We ran PBEsol on Ti₂NiAl₃ [Pmm2] and found that its E_form is -0.4 eV atom⁻¹.
When 2H-CuGaO₂ [P6₃/mmc] is calculated with LDA, the E_form is -1.5 eV atom⁻¹.
When LuPt₄P₂ [P4₂/mnm] is calculated with SCAN (remark: doubtful: it includes the strain energy of another functional's geometry), the E_form is -0.9 eV atom⁻¹.
When Cd2HgZnS4 [P3m1] (P3m1 order with 30% unlike pairs) is calculated with PET-OMat-S (machine-learned potential), the E_form is -0.5 eV atom⁻¹.
When SrSnS₂ [Pmm2] is calculated with PW91, the E_form is -1.5 eV atom⁻¹.
When Hf₅C₂N₃ [R-3m] is calculated with PET-MAD-S 1.6 (machine-learned potential), the E_form is -1.7 eV atom⁻¹.
When MgCoO2 [P3m1] is calculated with revPBE (remark: not the ground state; doubtful: it includes the strain energy of another functional's geometry), the E_form is -1.5 eV atom⁻¹.
We ran SCAN on ordered YSc₁.₅In₀.₅N₃ [Cm] (remark: doubtful: it includes the strain energy of another functional's geometry) and found that its E_form is -1.7 eV atom⁻¹.
When HfTa2C3 [P2/m] is calculated with LAK (remark: doubtful: it includes the strain energy of another functional's geometry), the E_form is -0.8 eV atom⁻¹.
We ran PBE on MgNi2O4 [Fddd] (remark: not the ground state) and found that its E_form is -1.3 eV atom⁻¹.
We ran LDA on Pt6TaGeSi [P-6] (remark: doubtful: it includes the strain energy of another functional's geometry) and found that its E_form is -0.4 eV atom⁻¹.
We ran vdW-DF-C09 on MgPbO₂ [Amm2] (remark: doubtful: it includes the strain energy of another functional's geometry) and found that its E_form is -1.7 eV atom⁻¹.
We ran AM05 on MoB₄ [Immm] (remark: doubtful: it includes the strain energy of another functional's geometry) and found that its E_form is -0.2 eV atom⁻¹.
We ran PBE on Ti₆CoAs₄ [C2/m] and found that its E_form is -0.9 eV atom⁻¹.
When KBe₂BO₃F₂ [R-3c] is calculated with rSCAN (remark: doubtful: it includes the strain energy of another functional's geometry), the E_form is -3.1 eV atom⁻¹.
We ran PBE on K₄InTaCl₁₂ [R-3m] and found that its E_form is -1.8 eV atom⁻¹.
We ran PBEsol on PbZnSSe [Pmm2] and found that its E_form is -0.4 eV atom⁻¹.
When VNbSe₄ [P-6m2] is calculated with rev-vdW-DF2, the E_form is -0.8 eV atom⁻¹.
When Sn4SeTe7 [P3m1] is calculated with rev-vdW-DF2, the E_form is -0.1 eV atom⁻¹.
We ran PBE on Sc₅GaN₆ [C2/m] (remark: doubtful: it includes the strain energy of another functional's geometry) and found that its E_form is -1.6 eV atom⁻¹.
We ran rev-vdW-DF2 on BeAg₂SiC₂ [P-6m2] and found that its E_form is 0.6 eV atom⁻¹.
We ran PBEsol on SiCO₄ [P2₁] and found that its E_form is -1.9 eV atom⁻¹.
We ran PET-OMat-S (machine-learned potential) on Ta₃SbS₁₀ [P4mm] and found that its E_form is -0.3 eV atom⁻¹.
We ran PBE+D3(BJ) on NbCl₅ [I4/m] and found that its E_form is -1.3 eV atom⁻¹. Experimentally, NbCl5 (C2/m) has a formation enthalpy of -797.7 kJ/mol (at 298 K).
When SnPbGe2 [R3m] is calculated with LAK, the E_form is 0.1 eV atom⁻¹.
We ran revTPSS on La₂ScAlO₆ [R-3] (remark: doubtful: it includes the strain energy of another functional's geometry) and found that its E_form is -3.5 eV atom⁻¹.
We ran SevenNet-l3i5 (machine-learned potential) on Ba₂TiPbO₆ [P4/mmm] and found that its E_form is -2.4 eV atom⁻¹.
We ran LDA on Pb2HfZrO6 [I4mm] (remark: doubtful: it includes the strain energy of another functional's geometry) and found that its E_form is -2.8 eV atom⁻¹.
When YSc₂GaN₄ [P1] is calculated with LAK (remark: doubtful: it includes the strain energy of another functional's geometry), the E_form is -1.5 eV atom⁻¹.
When Na₂LiNbO₄ [P-6m2] is calculated with revPBE, the E_form is -1.8 eV atom⁻¹.
When TiNbAl₆ [Cmmm] is calculated with optB88-vdW, the E_form is -0.4 eV atom⁻¹.
We ran MACE-MPA-0 (machine-learned potential) on NaIn [Pm-3m] and found that its E_form is -0.1 eV atom⁻¹.